triclinic AgHg₇As₁₆ (P1, triclinic) by r2SCAN+rVV10 -> formation energy 0.07 eV per atom
Lu2Sn2O7 (Fd-3m) by DFT-HSE06 -> theoretical least direct gap 4.45 eV, theoretical band gap with spin-orbit coupling 4.43 eV
orthorhombic Mn₃O₂(BO₃) (Pbam, orthorhombic) by r2SCAN+U -> shear modulus 53 GPa, Young's modulus 143 GPa
hexagonal Ti₂Sn (P6̄2m, hexagonal) by r2SCANh -> volume 19.0 Å³ per atom [lab value: Ti2Sn (P63/mmc): volume = 17.81 Å³/atom (diffraction)]
orthorhombic ZrMnGe(210) slab (Pnma, orthorhombic) by RPBE -> adsorption energy of H by RPBE -0.84 eV, adsorption energy of OH by RPBE -1.37 eV, adsorption energy of H less that of OH by RPBE 0.53 eV
cubic Zr₄BN₃(100) slab (Pm3̄m, cubic) by the study of adsorption in BEEF-vdW (on RPBE's structures) -> spread of the adsorption energy of CO over BEEF-vdW's ensemble 0.22 eV
cubic Ni₂C₆P₂O₉(110) slab (P4̄3m, cubic), spin polarisation off by r2SCAN+rVV10 -> surface energy 0.08 J/m²
orthorhombic BaLu₂Se₄ (Pnma, orthorhombic) by DFT-HSE06 -> theoretical band gap 2.13 eV
BaAl2Te2Se2 (Cccm) by r2SCAN+rVV10 -> theoretical band gap 2.47 eV
B2 TiIr by DFT-r2SCAN -> largest atomic moment 0.47 μB, magnetisation 0.28 T, size of the spin polarisation at Fermi level 61 %
hexagonal ZrBi (P6₃/mmc, hexagonal) by DFT-r2SCAN -> shear modulus 38 GPa, Young's modulus 101 GPa
monoclinic Sr₈Hf₇VN₁₆(131̄) slab (C2/m, monoclinic) by DFT-r2SCAN (remark: may be polar) -> surface energy 0.80 J/m²
trigonal AcFeN₂ (P3₁21, trigonal) by r2SCAN+rVV10 -> net magnetic moment 0.00 μB per atom
HgBiSb (P3m1), (01-12) surface by r2SCAN+rVV10 -> surface energy 0.47 J/m²
orthorhombic BiVO₄ (bismuth orthovanadate) (Pbcn, orthorhombic), (010) slab by HSE06, as a correction to r2SCAN -> electron affinity by HSE06 4.38 eV, ionisation energy by HSE06 8.29 eV
monoclinic LaP₇ (P2₁/c, monoclinic), Si at the P position (Si_P) by the study of a defect (r2SCAN, against HSE06's band edges) -> defect's formation energy in mid-gap, under the growth that favours it 1.25 eV
orthorhombic MoPt₂ (Immm, orthorhombic) by DFT-r2SCAN -> density 17.81 g/cm³, energy above competing phases -70 meV/atom, cohesive energy 6.05 eV/atom, states at Fermi level 0.60 per eV per atom
orthorhombic La₃Sn₄(114) slab (Cmcm, orthorhombic) by DFT-r2SCAN -> work function 3.47 eV
monoclinic SnSe₅ (C2/m, monoclinic) by QSGW -> least direct gap by QSGW 1.49 eV
orthorhombic Li₅Mg (Amm2, orthorhombic) by r2SCAN+rVV10 -> shear modulus 7 GPa, Young's modulus 19 GPa
orthorhombic Sr₂Fe₂O₅ (Pbam, orthorhombic) by r2SCAN+rVV10 -> net magnetic moment 0.00 μB per atom
wadsleyite (Mg2SiO4) (Imma), interstitial He by DFT-r2SCAN -> binding energy of one added He atom -1.85 eV, volume that one added He atom takes up 4.3 Å³, change of the cell's net moment with one He atom added 0.00 μB
Ni(ClO4)2 (R-3), scheme: MBD-FI, parts: layers by HSE06+TS (on r2SCAN+U+rVV10's structures) -> exfoliation energy in HSE06+TS 9.0 meV/Å²
Mg2Ga2S5 (P-3m1) by DFT-r2SCAN -> electronic permittivity by r2SCAN 5.16